DFT results

formula, symmetry, system, experimental value, theory, remark, result
CdI2-type hafnium(IV) selenide, -, "Cl dopant on a Se site, substitution level 1/18", undoped HfSe2 (P-3m1): band gap 1.1 eV, PBE+D3(BJ), -, computed widest gap in the density of states around E_F 0.380 eV; computed HOMO-LUMO energy gap ΔE_HL 0.000 eV
ordered Sc₀.₆Al₀.₄N, #166, "O dopant on a N site (next to 3 Al and 3 Sc), 20% O substitution", -, MS2, -, computed widest gap in the density of states around E_F 1.153 eV; computed HOMO-LUMO energy gap ΔE_HL 0.000 eV
Al₂InSc₂N₅, #160, "Ge dopant on an In site, substitution level 1/4", -, PBEsol, -, computed widest gap in the density of states around E_F 0.703 eV; computed HOMO-LUMO energy gap ΔE_HL 0.000 eV
ordered Si₀.₅Ge₀.₃₇₅Sn₀.₁₂₅, #156, "neutral Si antisite on the Sn site, supercell of 32 atoms", -, r2SCAN, -, computed widest gap in the density of states around E_F 0.321 eV; computed HOMO-LUMO energy gap ΔE_HL 0.321 eV
SnPb₂Br₂I₄, #156, -, -, LDA, -, computed widest gap in the density of states around E_F 1.882 eV; computed HOMO-LUMO energy gap ΔE_HL 1.882 eV
SnHfS₄, #164, "Nb dopant on a Hf site, substitution level 1/4", -, r2SCAN+D3(BJ), doubtful, computed widest gap in the density of states around E_F 0.732 eV
W2Mo2S7Te, P3m1, "neutral W vacancy (site 1 of 2), 36-atom cell", -, HSE06@PBE, -, computed widest gap in the density of states around E_F 0.871 eV; computed HOMO-LUMO energy gap ΔE_HL 0.871 eV
ordered In₀.₆Al₀.₄As, #8, "P dopant on an As site (site 2 of 5), substitution level 1/15", -, PBE0@PBE, -, computed widest gap in the density of states around E_F 1.780 eV; computed HOMO-LUMO energy gap ΔE_HL 1.780 eV
ordered W₀.₇₅Mo₀.₂₅S₂, #25, -, "W0.75Mo0.25S2 (alloy, P63/mmc): band gap 2.27 eV (1 layer, 300 K, scanning tunnelling spectroscopy)", GFN1-xTB (tight binding), doubtful: it relaxed to a cell whose proportions differ from the given one's by over 8%, computed widest gap in the density of states around E_F 1.417 eV; computed HOMO-LUMO energy gap ΔE_HL 1.417 eV
ZnCdTi2O6, R3, -, -, LDA, -, computed widest gap in the density of states around E_F 3.083 eV; computed HOMO-LUMO energy gap ΔE_HL 3.083 eV
BiSbSe₂Br₂, #11, "As dopant on a Se site (next to 3 Sb), substitution level 1/8", -, LDA, -, computed widest gap in the density of states around E_F 0.719 eV; computed HOMO-LUMO energy gap ΔE_HL 0.000 eV
K2Se3, Cc, -, -, HSE06@PBE, -, computed widest gap in the density of states around E_F 1.502 eV; computed HOMO-LUMO energy gap ΔE_HL 1.502 eV
BeCdSSe, R3m, "N substituting for S, 1 in 7", -, TPSS, -, computed widest gap in the density of states around E_F 2.056 eV; computed HOMO-LUMO energy gap ΔE_HL 0.000 eV
AlInSc₃N₅, #160, "O dopant on a N site (site 5 of 5), 20% O substitution", -, PBEsol, -, computed widest gap in the density of states around E_F 0.271 eV; computed HOMO-LUMO energy gap ΔE_HL 0.000 eV
Ti2ZrS6, P-3m1, -, -, rSCAN, -, computed widest gap in the density of states around E_F 0.409 eV; computed HOMO-LUMO energy gap ΔE_HL 0.409 eV
CdSc₂S₄, #141, -, "CdSc2S4 (spinel, Fd-3m): band gap 2.3 eV", PBEsol, -, computed widest gap in the density of states around E_F 0.789 eV; computed HOMO-LUMO energy gap ΔE_HL 0.789 eV
GeSb2Te4, -, "neutral Te vacancy (next to 3 Ge and 3 Sb) in a sheet, 28-atom cell", -, PBEsol, -, computed widest gap in the density of states around E_F 0.273 eV; computed HOMO-LUMO energy gap ΔE_HL 0.273 eV
BiSbSe₂Te, #160, "I dopant on a Te site, substitution level 1/7", "undoped BiSbSe2Te (tetradymite solid solution, R-3m): band gap 0.3 eV (77 K, scanning tunneling spectroscopy)", PBE+D3(BJ), -, computed widest gap in the density of states around E_F 0.424 eV; computed HOMO-LUMO energy gap ΔE_HL 0.000 eV
4H-carborundum, -, "P dopant on a C site (site 2 of 2), substitution level 1/16", "undoped SiC (4H, P63mc): band gap 3.3 eV (approximate)", r2SCAN+rVV10, -, computed widest gap in the density of states around E_F 1.130 eV; computed HOMO-LUMO energy gap ΔE_HL 0.000 eV
Ga₂InAlP₃As, #6, "neutral As vacancy, supercell of 32 atoms", -, PBE+D3, doubtful, computed widest gap in the density of states around E_F 0.332 eV
gallium monophosphide, -, "As dopant on a P site, substitution level 1/16", "undoped GaP (zinc blende, F-43m): band gap 2.26 eV (indirect)", PBE0@PBE, -, computed widest gap in the density of states around E_F 2.907 eV; computed HOMO-LUMO energy gap ΔE_HL 2.907 eV
ordered Sn₀.₅Si₀.₅O₂, #65, "N dopant on an O site (3-fold site), substitution level 1/16", -, HSE06, doubtful, computed widest gap in the density of states around E_F 2.609 eV
cubic perovskite CsCaCl3, Pm-3m, "Na substituting for Ca, 1 in 7", -, LDA, -, computed widest gap in the density of states around E_F 5.373 eV; computed HOMO-LUMO energy gap ΔE_HL 0.000 eV
alpha-quartz BeF2, P3121, -, -, TPSS, -, computed widest gap in the density of states around E_F 9.271 eV; computed HOMO-LUMO energy gap ΔE_HL 9.271 eV
W3MoSSe7, P3m1, -, -, r2SCAN+D3(BJ), -, computed widest gap in the density of states around E_F 0.957 eV; computed HOMO-LUMO energy gap ΔE_HL 0.957 eV
half-Heusler SnPtTi, -, "neutral Sn vacancy, supercell of 24 atoms", -, r2SCAN, -, computed widest gap in the density of states around E_F 0.337 eV; computed HOMO-LUMO energy gap ΔE_HL 0.000 eV
YNbO4, P2/c, "Ca substituting for Y, 1 in 4", undoped YNbO4 (C2/c): optical gap 4.4 eV (luminescence excitation spectrum), PBE, -, computed widest gap in the density of states around E_F 3.495 eV; computed HOMO-LUMO energy gap ΔE_HL 0.000 eV
InAlN2, P3m1, -, "Al0.5In0.5N (alloy, wurtzite, P63mc): optical gap 2.56 eV (film, sputtered on sapphire, degenerate n-type 10^20-10^21 cm-3, Burstein-Moss shifted)", PBE0@PBE, -, computed widest gap in the density of states around E_F 2.702 eV; computed HOMO-LUMO energy gap ΔE_HL 2.702 eV
Tl₃Br₂I, #187, "neutral O interstitial defect, supercell of 24 atoms", -, RPBE, -, computed widest gap in the density of states around E_F 2.004 eV; computed HOMO-LUMO energy gap ΔE_HL 2.004 eV
zinc-blende Si₀.₅Ge₀.₅, -, -, "Si0.5Ge0.5 (alloy, amorphous): optical gap 1.43 eV (film, hydrogenated a-Si,Ge:H, about 50 at.% Ge, magnetron sputtered, Tauc plot)", HSE06@PBE, -, computed widest gap in the density of states around E_F 1.108 eV; computed HOMO-LUMO energy gap ΔE_HL 1.108 eV
manganese monosulfide, #166, "Cl dopant on a S site, substitution level 1/14", -, PBEsol, -, computed widest gap in the density of states around E_F 0.606 eV; computed HOMO-LUMO energy gap ΔE_HL 0.000 eV
Ga₃PAs₂, #156, "neutral O interstitial defect, -0.75% biaxial strain in the (0001) plane (cubic {111}), 24-atom supercell", -, r2SCAN, -, computed widest gap in the density of states around E_F 1.111 eV; computed HOMO-LUMO energy gap ΔE_HL 1.111 eV